| Compound | Space group | System | Method | Remark | Result | experimental value |
|---|---|---|---|---|---|---|
| LiPbRhTi | F4̄3m | under 2.5 GPa | HSE06 | - | theoretical Eg^dir 2.037 eV | - |
| Ca₃O₉Sc₄ | R3 | in the Sr₃Sc₄O₉ lattice | rVV10 | - | theoretical Eg^dir 3.841 eV | - |
| Mg2Zn2SSe3 | P3m1 | - | B1WC | - | theoretical Eg^dir 2.575 eV | - |
| Se₆Sn₂Zr | R3̄ | - | SCAN+rVV10 | - | theoretical Eg^dir 0.647 eV | - |
| Sc5Al3N8 | Pmmm | - | AM05 | - | theoretical Eg^dir 0.312 eV | - |
| PbSe₆Si₂Sn | P312 | - | HISS | - | theoretical Eg^dir 1.474 eV | - |
| Pb4SnSe2Te3 | R3m | - | HSE06 | - | theoretical Eg^dir 0.751 eV | - |
| Sr3Ti2SnO9 | P-3m1 | -3.6% uniaxial strain along [11-20] | evGW@r2SCAN | - | theoretical Eg^dir 5.546 eV | - |
| Au₃TaTe₄ | P4̄3m | in the Ag₃TaTe₄ lattice | LDA | - | theoretical Eg^dir 1.152 eV | - |
| Ga3AlN3Sb | Cm | on the lattice of In3AlN3Sb | HSE06 | doubtful | theoretical Eg^dir 0.481 eV | - |
| Ca4Cd2SbAsBi2 | Cm | - | evGW0@r2SCAN | - | theoretical Eg^dir 0.925 eV | - |
| AlGa₃P₂Sb₂ | R3m | - | HSE06 | - | theoretical Eg^dir 0.297 eV | - |
| CClN | Pmmn | under 6 GPa | rVV10 | - | theoretical Eg^dir 5.268 eV | - |
| zinc titanium nitride (ZnTiN₂) | P3m1 | - | B1WC | - | theoretical Eg^dir 2.515 eV | - |
| BaCu₂GeS₄ | P3₁21 | (0001)-plane biaxial strain: -0.8% | GLLB-SC | - | theoretical Eg^dir 2.407 eV | unstrained BaCu2GeS4 (P3121): band gap 2.47 eV (powder) |
| Cu₂GeSSe₂ | Cmc2₁ | - | GW (G₀W₀@r2SCAN) | - | theoretical Eg^dir 0.490 eV | - |
| ordered Cd₀.₈Hg₀.₂Te | R3m | - | HSE06 | - | theoretical Eg^dir 1.010 eV | Cd0.8Hg0.2Te (alloy, F-43m): band gap 1.05 eV (300 K, optical transmission) |
| B₂CSe | I4̄2d | - | GW (G₀W₀@HSE06) | - | theoretical Eg^dir 1.871 eV | - |
| NaLi2BiBr6 | R-3 | +1.5% biaxial strain in the (0001) plane | HSE06 | - | theoretical Eg^dir 4.285 eV | - |
| tetrabromosilane (SiBr₄) | I4̄2m | - | rev-vdW-DF2 | - | theoretical Eg^dir 3.855 eV | - |
| CuScSe₂ | R3̄m | - | HISS | - | theoretical Eg^dir 3.253 eV | - |
| ordered AgCl₀.₇₅Br₀.₂₅ | I4̄2m | -0.75% [001] uniaxial strain | r2SCAN-L | - | theoretical Eg^dir 1.425 eV | - |
| O₆Sc₂SnZn | R3 | +2% [0001] uniaxial strain | DD-r2SCANH | - | theoretical Eg^dir 5.805 eV | - |
| LiRhSe₂ | R3̄m | - | HSE06 | - | theoretical Eg^dir 1.873 eV; 50th-percentile optical transition energy 3.644 eV | - |
| ordered InTe₀.₅S₀.₅ | Pmn2₁ | -1.2% [001] uniaxial strain | r²SCAN | - | theoretical Eg^dir 1.438 eV | - |
| AlAsSeSi | P3m1 | +2% uniaxial deformation along [112̄0], cell otherwise fixed | HISS+SOC | - | theoretical Eg^dir 2.537 eV | - |
| Ba₃Cd₂S₆Sr | Cm | - | r2SCAN+D4+SOC | - | theoretical Eg^dir 2.666 eV | - |
| stannite-type copper cadmium tin selenide | - | (100)-plane biaxial strain: -1.2% | TPSSh | - | theoretical Eg^dir 0.319 eV | unstrained Cu2CdSnSe4 (I-42m): band gap 0.96 eV |
| ordered Cd₀.₅Zn₀.₅Te | Pmc2₁ | +4.5% shear deformation between [100] and [001] | r²SCAN | - | theoretical Eg^dir 1.348 eV | - |
| ordered AlP₀.₅Sb₀.₅ | P3m1 | - | SCAN0 | - | theoretical Eg^dir 1.858 eV | - |
| Ge₃Hf₃N₈ | R3̄m | (112̄0)-plane biaxial strain: +3% | PBE0 | - | theoretical Eg^dir 3.106 eV | - |
| CoNbPb | F4̄3m | - | DD-PBE0 | - | theoretical Eg^dir 1.389 eV | - |